With r2SCAN meta-GGA, we obtain for Ag replacing Ti (Ag_Ti) in HfTiC (space group Cmmm) (site fraction 1/8) a lattice constant a of 7.095 Å, a lattice constant b of 7.665 Å, a lattice constant c of 3.251 Å, a mean distance from the doped site to its 3 nearest neighbours of 2.260 Å and a change in volume per atom of 0.384 %.

With PET-OMat-S (machine-learned potential), we obtain for Zr replacing Ti (Zr_Ti) in TiCrCo4 (space group F-43m) (site fraction 1/4) a substitution energy of -0.2 eV.

With DFT-LDA, we obtain for a neutral S antisite on the Se site (S_Se) in Zn4S2SeTe (space group Pm) (relative to the pure elements, supercell of 32 atoms) (remark: doubtful: it includes the strain energy of another functional's geometry) a defect formation energy of -0.4 eV.

Calculations on Al replacing Si (Al_Si) (site 4 of 6) in Ge2Si3 (space group Cm) (site fraction 1/18) with DFT (PBEsol) yield a computed widest gap near the Fermi level of 0.431 eV and a computed gap between filled and empty levels of 0.000 eV.

With RPBE+D3, we obtain for the (11-20) surface of MgCdSTe (space group R3m) (4.3 Å film) an electron affinity of 3.2 eV.

With DFT (PBEsol), we obtain for the CoPd (11-20) surface (space group P-6m2) (7.9 Å slab) a surface energy of 2.1 J/m².

With HSE06@PBE, we obtain for a sheet of MoSSe (space group P-3m1) (4 layers) a computed band gap of 1.2 eV. Experiment gives MoSSe (P3m1) an optical gap of 1.68 eV (film, 1 layer, photoluminescence).

Calculations on Al3In3Ga2P2As6 (space group Pm) with PET-OMat-S (machine-learned potential) yield a volume of 25 Å³ per atom.

Calculations on the (0001) surface of α-Ti (space group P63/mmc) (13.7 Å film) with DFT (PBE) (remark: doubtful: it includes the strain energy of another functional's geometry) yield a surface energy of 2.0 J/m². Experimentally, Ti (P63/mmc) has a mean surface energy of 1.7 J/m².

Calculations on the Pb5S3Se2 (010) surface (space group Immm) (9.2 Å slab) with PW91 yield an electron affinity of 3.6 eV.

With PET-OMAD-S (machine-learned potential), we obtain for Ge4TeSe3 (space group R3m) a shear modulus (Hill average) of 22.79 GPa, a Young's modulus (Hill average) of 56.85 GPa, an elastic constant C11 of 84.16 GPa, an elastic constant C12 of 24.55 GPa, an elastic constant C13 of 28.13 GPa and an elastic constant C33 of 36.12 GPa.

With MACE-MPA-0 (machine-learned potential), we obtain for a neutral Mn monovacancy (V_Mn) in MnAu2 (space group I4/mmm) (supercell size: 27 atoms, chemical potential limit: Mn-rich) a defect formation energy of 1.1 eV.

Calculations on the B20 ruthenium monosilicide (001) surface (7.1 Å slab) with SevenNet-l3i5 (machine-learned potential) yield a surface energy of 1.8 J/m².

With SevenNet-0 (machine-learned potential), we obtain for Sc2InAlGaN5 (space group Imm2) a volume of 11 Å³ per atom.

Calculations on Bi substituting for Ge in MgGa2GeN4 (space group Pmm2) (under +2% of biaxial strain in the (001) plane (on the ordered crystal's own axes), 1 in 4) with DFT (PBE) (remark: doubtful: it includes the strain energy of another functional's geometry) yield a substitution energy of 3.7 eV.

With r2SCAN meta-GGA, we obtain for the Mg3Zn2O5 (100) surface (space group C2/m) (12.9 Å slab) (remark: doubtful: the gap is so narrow that the bands may be crossed or inverted) a computed smallest direct gap of 0.018 eV.

With DFT (PBEsol), we obtain for In3Ga3Al4Sb10 (space group Pm) a volume of 31 Å³ per atom.

Calculations on the Cd2MgS3 (11-20) surface (space group P3m1) (6.1 Å slab) with HSE06@PBE yield an ionization potential of 6.7 eV.

Calculations on the (001) surface of moganite (silicon dioxide) (10.3 Å slab) with DFT (PBEsol) yield a surface energy of 2.2 J/m². In experiments on SiO2 (phase not stated), the mean surface energy is 0.287 J/m² (surface free energy in vacuo).

With DFT-LDA, we obtain for a freestanding sheet of monoclinic germanium arsenide (1 ML) a cleavage energy of 0.4 J/m².

Calculations on PdAu2 (space group I4/mmm) with r2SCAN meta-GGA (remark: doubtful) yield a density of states within about 0.2 eV of the Fermi level of 0.347 states/eV per atom.

Calculations on Te replacing As (Te_As) (site 3 of 4) in Ga5As4Sb (space group Cm) (site fraction 1/12) with revPBE+D3 (remark: doubtful: it includes the strain energy of another functional's geometry) yield a substitution energy of 0.6 eV.

With rSCAN, we obtain for ZrTiSi2N4O2 (space group P1) a computed band gap of 3.2 eV.

With DFT (PBE), we obtain for the Si3C2Ge (100) surface (space group I-4m2) (4.9 Å slab) a density of states within about 0.2 eV of the Fermi level of 0.340 states/eV per atom.

Calculations on a neutral C interstitial in YNbSi4 (space group Amm2) (30-atom cell) with DFT (PBE) yield a density of states within about 0.4 eV of the Fermi level of 0.368 states/eV per atom.

Calculations on Ag9In2Sn (space group P-3m1) with MACE-MPA-0 (machine-learned potential) yield an energy of formation of 0.0 eV per atom.

Calculations on a neutral Cd monovacancy (V_Cd) (site 3 of 4) in CdZnS2 (space group P3m1) (48 atoms/cell) with DFT (PBE) (remark: doubtful: the moment doesn't fit the electron count, so bands are partly filled on this k-mesh) yield a net spin moment of the cell of 1.554 μB and a largest spin moment on one atom of 0.216 μB.

With PBE+D3(BJ), we obtain for Sb replacing Te (Sb_Te) in In4TeSeS2 (space group R3m) (site fraction 1/4) a lattice constant a of 3.997 Å, a lattice constant c of 49.98 Å, a mean distance from the doped site to its 3 nearest neighbours of 2.838 Å and a change in volume per atom of -0.792 %.

With DFT (PBE), we obtain for a freestanding sheet of BiSb3Se2S2Te2 a mean distance to the nearest neighbour of 2.809 Å, a height between the outermost atoms of 7.279 Å, a lattice constant a of 4.117 Å, a lattice constant b of 7.161 Å, a mean distance from Se to its 3 nearest neighbours of 2.840 Å and a mean distance from S to its 3 nearest neighbours of 2.724 Å.

With PET-OMat-S (machine-learned potential), we obtain for the CdSiCTe (11-20) surface (space group R3m) (3.9 Å slab) a surface energy of 0.3 J/m².

With TPSS, we obtain for Al substituting for Si (site 8 of 8) in Hf3Ti5Si8 (space group Pm) (12.5% Al) a density of states within about 0.4 eV of the Fermi level of 0.388 states/eV per atom.

Calculations on the Sc2Al (10-10) surface (space group P6_3/mmc) (12.6 Å slab) with MACE-MPA-0 (machine-learned potential) yield a surface energy of 1.4 J/m².